First-principles data

SevenNet-l3i5 (machine-learned potential) predicts that GdY₃Ir₆Ga₂ (R3m, #160) has an average volume per atom of 18.2 Å³/atom.
PBEsol predicts that Cu₃Sn (Immm, #71) has an average volume per atom of 13.8 Å³/atom. When Cu3Sn (Cmcm) is measured, the volume is 14.27 Å³/atom (293 K, diffraction).
HSE06 predicts that CaAlGa₃O₇ (P1, #1) (-1% [010] uniaxial strain) has an average volume per atom of 13.3 Å³/atom.
PBEsol gives ordered Mo₀.₇₅W₀.₂₅N (P-6m2, #187) (-0.8% [11-20] uniaxial strain) an average volume per atom of 9.9 Å³/atom.
HSE06 gives HfZr₂Co₃Zn₃In₃ (Imm2, #44) an average volume per atom of 16.0 Å³/atom.
HISS gives SrNiZnAl₂ (I4mm, #107) an average volume per atom of 19.4 Å³/atom.
EAM (force field) predicts that bcc Mo ((111) biaxial strain, ε = -0.8%) has an average volume per atom of 15.5 Å³/atom. Experimentally, unstrained Mo (Im-3m) has a volume of 15.57 Å³/atom (diffraction).
MACE-MPA-0 (machine-learned potential) predicts that Hf₅S (C2/m, #12) has an average volume per atom of 20.9 Å³/atom.
r²SCAN gives CuAu-type CuInS₂ an average volume per atom of 21.2 Å³/atom. In the lab, CuInS2 (I-42d) shows a volume of 21.20 Å³/atom (diffraction).
r²SCAN+D3(BJ)-ATM predicts that Cu2CdGeTe4 (I-42m) (-0.8% uniaxial strain along [001]) has an average volume per atom of 28.2 Å³/atom.
LDA predicts that LaIn2O4I (P4/mmm) has an average volume per atom of 17.5 Å³/atom.
optB86b-vdW predicts that SrMgTiPt₂ (I-4m2, #119) has an average volume per atom of 21.0 Å³/atom.
SevenNet-l3i5 (machine-learned potential) gives Mg₃Sc₄Ir (P4/mmm, #123) an average volume per atom of 21.7 Å³/atom.
r²SCAN gives YZrN₂ (R-3m, #166) an average volume per atom of 13.1 Å³/atom.
r²SCAN predicts that Mg₄S₃O₅ (R3, #146) has an average volume per atom of 12.7 Å³/atom.
MACE-MPA-0 (machine-learned potential) gives Ti₃RuPd₄ (P4/mmm, #123) an average volume per atom of 15.4 Å³/atom.
r²SCAN gives CaSnS₂ (P4/mmm, #123) an average volume per atom of 23.9 Å³/atom.
mBEEF predicts that Cu3Au-type Mn₃Ge ((001) biaxial strain, ε = -2%) has an average volume per atom of 12.0 Å³/atom.
r²SCAN predicts that LuSeF (Cmcm, #63) has an average volume per atom of 20.5 Å³/atom.
r²SCAN predicts that Ta₂Nb₄AsP₅ (Cm, #8) has an average volume per atom of 16.2 Å³/atom.
SOGGA predicts that InGa3P3Sb (R3m) has an average volume per atom of 23.2 Å³/atom.
r²SCAN+D3(BJ) predicts that KGeO₆I (P312, #149) (-1.2% [1-100] uniaxial strain) has an average volume per atom of 14.4 Å³/atom.
r²SCAN gives ordered Hg₀.₂₅Cd₀.₇₅O (Pmmm, #47) an average volume per atom of 13.4 Å³/atom.
PET-OMat-S (machine-learned potential) gives ordered In₀.₅Ga₀.₅P (R-3m, #166) an average volume per atom of 23.9 Å³/atom.
HSE06 predicts that Ga₃Bi₃Te₄Se₂ (P-1, #2) has an average volume per atom of 29.6 Å³/atom.
PBEsol gives zinc-blende CdS (F-43m, #216) (-1% [001] uniaxial strain) an average volume per atom of 24.6 Å³/atom. When unstrained CdS (F-43m) is measured, the volume is 24.81 Å³/atom (diffraction).
r²SCAN predicts that WMoRhPt (Pmmm, #47) has an average volume per atom of 14.9 Å³/atom.
r²SCAN+rVV10 predicts that Al₂Pt (I4/mcm, #140) has an average volume per atom of 16.0 Å³/atom. Experiment gives Al2Pt (Fm-3m) a volume of 17.20 Å³/atom (diffraction).
BEEF-vdW predicts that SiBr₂Cl (C2/m, #12) (at 1 gigapascals) has an average volume per atom of 32.7 Å³/atom.
LDA predicts that β-PbO2 (P42/mnm) has an average volume per atom of 13.8 Å³/atom. Experimentally, it has a volume of 13.88 Å³/atom (diffraction).
MACE-MPA-0 (machine-learned potential) predicts that NaLi₂AcP₂ (P-3m1, #164) ((0001) biaxial strain, ε = -4.5%) has an average volume per atom of 19.7 Å³/atom.
r²SCAN+rVV10 gives HfSHBr (R3m, #160) an average volume per atom of 17.7 Å³/atom.